compound  symmetry  system  theory  cell volume per atom [Å^3/atom]  lab value
Mo  Im-3m  +1.6% biaxial strain in the (111) plane  DFT-PBEsol  16  unstrained Mo (Im-3m): volume 15.57 Å³/atom (diffraction)
SiC  Imm2  +1.5% biaxial strain in the (001) plane  PET-OMat-S+D3(BJ) (machine-learned potential)  11  unstrained SiC (R3m): volume 10.33 Å³/atom (diffraction)
chalcopyrite-type ZnSnSb<sub>2</sub>  -  biaxially strained by +2.4% in the (001) plane  DFT-HSE06  32  -
TaNb5S6  P-31m  +2% biaxial strain in the (0001) plane  MACE-MPA-0 (machine-learned potential)  16  -
GaIn<sub>4</sub>As<sub>3</sub>Bi<sub>2</sub>  R3m  -  HSEsol  30  -
BaHfN<sub>2</sub>  P4/nmm  -  optPBE-vdW  18  -
LaPdMnGe<sub>2</sub>  I-4m2  biaxially strained by +1% in the (110) plane  SevenNet-0 (machine-learned potential)  20  -
CdMg<sub>2</sub>SO<sub>2</sub>  Cm  -  DFT-PBEsol  16  -
ordered Rb<sub>0.5</sub>Na<sub>0.5</sub>AgTe  P-3m1  -  WC  29  -
Li<sub>2</sub>SiS<sub>3</sub>  Cmc2<sub>1</sub>  -  DFT-PBEsol  19  -
Li<sub>3</sub>Cl<sub>2</sub>At  Imm2  biaxially strained by +2.4% in the (001) plane  HISS  25  -
MgCd<sub>2</sub>Se<sub>3</sub>  Cmc2<sub>1</sub>  biaxially strained by +1% in the (001) plane  PET-OMAD-S (machine-learned potential)  28  -
La<sub>3</sub>P<sub>2</sub>S  C2/m  -  DFT-r2SCAN  27  -
KIrS<sub>2</sub>  P-3m1  -  mBEEF  20  -
ordered BeSn<sub>0.5</sub>Ge<sub>0.5</sub>PAs  C2  -  DFT (LDA)  19  -
BePbN<sub>2</sub>  I-42d  -  MACE-MPA-0 (machine-learned potential)  12  -